Calculated properties

Ni2GaSbO6 (R3)
functional: DFT-r2SCAN
bulk modulus B: 204 GPa

NiAs-type nickel polonide
functional: DFT-r2SCAN
average volume per atom: 20.2 Å3/atom

Mg(IO3)2 (P3)
functional: DFT-HSE06
calculated minimum direct band gap: 5.09 eV

SiAs4Se8 (F-43m)
functional: r2SCAN+rVV10
calculated density: 4.91 g/cm^3
decomposition energy ΔE_d (compound minus competing phases): 49 meV/atom
cohesive energy E_c: 3.15 eV per atom

MgZn4Se5 (I-4)
functional: DFT-r2SCAN
average volume per atom: 23.4 Å3/atom

(10-11)-oriented CaZn2As2 surface (P-3m1)
functional: r2SCAN+rVV10
surface energy γ: 0.62 J m-2

Ti4InC2 (Cmcm)
functional: DFT-r2SCAN
calculated density: 5.65 g/cm^3
decomposition energy ΔE_d (compound minus competing phases): 125 meV/atom
cohesive energy E_c: 5.85 eV per atom
Fermi-level density of states: 0.54 per eV per atom

HfO2 (hafnium oxide) (P42/nmc)
functional: DFT-r2SCAN
calculated density: 10.50 g/cm^3
decomposition energy ΔE_d (compound minus competing phases): 48 meV/atom
cohesive energy E_c: 7.77 eV per atom
measured: HfO2 (phase not stated): cohesive energy = 7.98 eV per atom (atomization enthalpy at 298 K, from measured heats, thermochemical cycle); HfO2 (tetragonal, P42/nmc): density = 10.01 g/cm³ (theoretical density)

β-indium monoselenide, tin at the selenium position
functional: r2SCAN+rVV10, against HSE06's band edges
donor ionization energy: 1.02 eV
acceptor level above the VBM: 0.74 eV
ionisation energy of the defect's deepest level with respect to the closer band edge: 0.46 eV
photon energy ħω_max at the maximum of the defect emission band: 0.41 eV
classical carrier capture barrier ΔE_b: 0.13 eV

Ba6Zn2Ga (Fmmm)
functional: r2SCAN+rVV10
interlayer sliding barrier: 6.14 meV Å⁻²
sliding energy barrier (higher value if there are two interlayer gaps): 6.14 meV Å⁻²

Co2(PO4)F (Cc)
functional: r2SCAN+U
calculated density: 4.33 g/cm^3

BaPdTl3 (I4mm)
functional: DFT-r2SCAN
total magnetic moment per atom: 0.00 μB per atom

SrRh4As12 (Im-3), (100) surface
functional: DFT-r2SCAN
adsorption energy of intact CO2 (r²SCAN): -0.42 eV

PrAuZn (Pnma)
functional: r2SCAN+rVV10
calculated density: 10.27 g/cm^3
decomposition energy ΔE_d (compound minus competing phases): -25 meV/atom
Fermi-level density of states: 0.53 per eV per atom

Co21Sn2B6 (Fm-3m)
functional: DFT-r2SCAN
average volume per atom: 10.0 Å3/atom

La2Rh6B (Fm-3m)
functional: DFT-r2SCAN
calculated band-gap energy: 0.00 eV

(110)-oriented CaIn surface (Pm-3m), sites: 1
functional: RPA, on RPBE's structures
RPA adsorption energy of H: -0.29 eV

stannite Cu2CdSiTe4
functional: DFT-HSE06
calculated minimum direct band gap: 1.32 eV
calculated density: 5.72 g/cm^3
decomposition energy ΔE_d (compound minus competing phases): -12 meV/atom
measured: density = 5.8811 g/cm³ (tetragonal, calculated from X-ray cell)

Ca5Sb2Te2 (Cmce)
functional: r2SCANh
average volume per atom: 31.6 Å3/atom

RbLa20Ag3S32 (I-4)
functional: r2SCANh
calculated band-gap energy: 2.56 eV

PrMg4Pd2 (P42/mnm)
functional: DFT-r2SCAN
remark: 4f moments left out
total magnetic moment per atom: 0.00 μB per atom

Ag3TaS4 (P-43m)
functional: DD-RSH-CAM with spin-orbit coupling
calculated E_g^dir − E_g (DD-RSH-CAM): 0.60 eV

GaAlSe3 (Cc), gallium vacancy defect
functional: the study of a defect (r2SCAN+rVV10, against HSE06's band edges, with one trapped carrier's self-interaction removed)
defect formation energy E_f (E_F at midgap, most favorable chemical potentials): 1.19 eV

Ga2GeO4(OH)2 (Pna21)
functional: DFT-r2SCAN
total magnetic moment per atom: 0.00 μB per atom

ScRhAl5 (P4/mmm)
functional: DFT-r2SCAN
bulk modulus B: 110 GPa

Mg2PN3 (Cc)
functional: DFT-r2SCAN
average volume per atom: 10.8 Å3/atom
measured: Mg2PN3 (Cmc21): volume = 10.87 Å³/atom (diffraction)

Sr2Rh3Zn (R-3m)
functional: r2SCAN+rVV10
bulk modulus B: 104 GPa

Zn12Ge5O20(CO4) (P1)
functional: r2SCANh
formation energy: -1.70 eV per atom

Zn3P2S8 (P-4n2)
functional: DFT-r2SCAN
average volume per atom: 21.4 Å3/atom
measured: volume = 21.31 Å³/atom (diffraction)

FeCo2 (P4/mmm)
functional: DFT-r2SCAN
shear modulus: 113 GPa
E: 286 GPa

(116)-oriented Ti4ZnGe7 surface (I-4m2)
functional: DFT (LDA)
work function: 4.54 eV

Sr18Co12O35 (P1)
functional: DFT-r2SCAN
calculated density: 5.29 g/cm^3
decomposition energy ΔE_d (compound minus competing phases): 28 meV/atom
cohesive energy E_c: 5.16 eV per atom